Calculated properties

Calculations on MgSe2Zn in R-3m, #166 with DFT-LDA yield a volume per atom of 18.7 Å³/atom. Calculations on Hg2STe in P3m1, #156 with DFT (r2SCAN) yield a volume per atom of 30.8 Å³/atom. Calculations on vacancy-ordered double perovskite cesium tin(IV) chloride with DFT (r2SCAN) yield a volume per atom of 32.0 Å³/atom. As measured, it has a volume of 30.78 Å³/atom (diffraction). Calculations on C5GeSi4 in R3m, #160 with GFN1-xTB (tight binding) yield a volume per atom of 11.5 Å³/atom. With PET-OMAD-S (machine-learned potential), we obtain for BaInP in I4_1md, #109 a volume per atom of 28.8 Å³/atom. With SevenNet-l3i5 (machine-learned potential), we obtain for AlZr2 in I4/mcm, #140 a volume per atom of 21.1 Å³/atom. With PET-OMat-S (machine-learned potential), we obtain for NiSi4W in F222, #22 a volume per atom of 13.4 Å³/atom. With DFT (PBE), we obtain for Co3IrSi8 in Cmmm (at 4 GPa) a volume per atom of 13.2 Å³/atom. Calculations on Hg5Zn3S7Se in P3m1 (-0.5% biaxial strain in the (11-20) plane) with PET-MAD-S 1.6 (machine-learned potential) yield a volume per atom of 23.8 Å³/atom. With DFT (PBE), we obtain for AlGa2N3 in Cm, #8 (under uniaxial strain of -1.5% in the [100] direction) a volume per atom of 11.4 Å³/atom. Calculations on N4Ti3Zr in C2/m, #12 (biaxially strained by +3% in the (010) plane) with DFT (PBE) yield a volume per atom of 10.7 Å³/atom. With DFT (r2SCAN), we obtain for defect chalcopyrite cadmium gallium selenide a volume per atom of 26.1 Å³/atom. Measurements on it find a volume of 25.28 Å³/atom (diffraction). Calculations on BaBiHg in P6_3/mmc, #194 (pressure: 1 GPa) with DFT (r2SCAN) yield a volume per atom of 34.6 Å³/atom. Calculations on Ga5In3Se5Te3 in P3m1, #156 (biaxially strained by +1.6% in the (11-20) plane) with PBE+D3(BJ) yield a volume per atom of 28.9 Å³/atom. Calculations on CIn in P6_3/mmc, #194 with DFT (PBEsol) yield a volume per atom of 16.0 Å³/atom. Calculations on Al2CuNi2 in P3m1, #156 with DFT (r2SCAN) yield a volume per atom of 13.1 Å³/atom. With DFT (PBE), we obtain for Ag3AsS3 in R3c (-3.6% biaxial strain in the (0001) plane) a volume per atom of 22.5 Å³/atom. Measurements on unstrained Ag3AsS3 (R3c) find a volume of 21.03 Å³/atom (300 K, diffraction). With DFT-LDA, we obtain for AlB3N3P in P3m1 a volume per atom of 8.2 Å³/atom. Calculations on Co4GeSi3 in R3, #146 (biaxially strained by +1% in the (0001) plane) with PET-OMAD-S (machine-learned potential) yield a volume per atom of 11.0 Å³/atom. With WC, we obtain for Pb3HfNb2O9 in Cmmm (-2% biaxial strain in the (001) plane) a volume per atom of 13.1 Å³/atom. Calculations on Co3Mn3Sn2 in P-4m2, #115 with DFT (PBEsol) yield a volume per atom of 13.3 Å³/atom. With DFT (PBEsol), we obtain for Ca2F6Sr in P-3m1, #164 (biaxially strained by -2.4% in the (0001) plane) a volume per atom of 13.8 Å³/atom. Calculations on Br6Cs2PbSn in P4/mmm, #123 with DFT (PBE) yield a volume per atom of 42.4 Å³/atom. Calculations on Ti3Al5 in Pmmm with EAM (force field) yield a volume per atom of 17.2 Å³/atom. With DFT (r2SCAN), we obtain for Hf3N4Ti in Cmmm, #65 (biaxially strained by +2% in the (100) plane) a volume per atom of 11.4 Å³/atom. Calculations on Al2As3BiGa2 in Pm, #6 (biaxially strained by -1.5% in the (001) plane) with DFT (PBE) yield a volume per atom of 25.4 Å³/atom. Calculations on Mg2Zn3O5 in R-3m (at 9 GPa) with DFT (PBE) yield a volume per atom of 9.5 Å³/atom. Calculations on CoNiRu in P3m1, #156 with DFT (PBEsol) yield a volume per atom of 11.5 Å³/atom. Calculations on CsAu in Pm-3m (-1.5% uniaxial strain along [111]) with DFT-LDA yield a volume per atom of 33.1 Å³/atom. Experimentally, unstrained CsAu (Pm-3m) has a volume of 38.60 Å³/atom (293 K, diffraction). Calculations on CoNiGeSi in P21 (-1% biaxial strain in the (100) plane) with PET-OMat-S (machine-learned potential) yield a volume per atom of 11.8 Å³/atom. Calculations on BiPtSb in R3, #146 (biaxially strained by -1% in the (0001) plane) with DFT (PBE) yield a volume per atom of 25.2 Å³/atom. With DFT (PBE), we obtain for Mg3CdO4 in Pm-3m a volume per atom of 10.9 Å³/atom.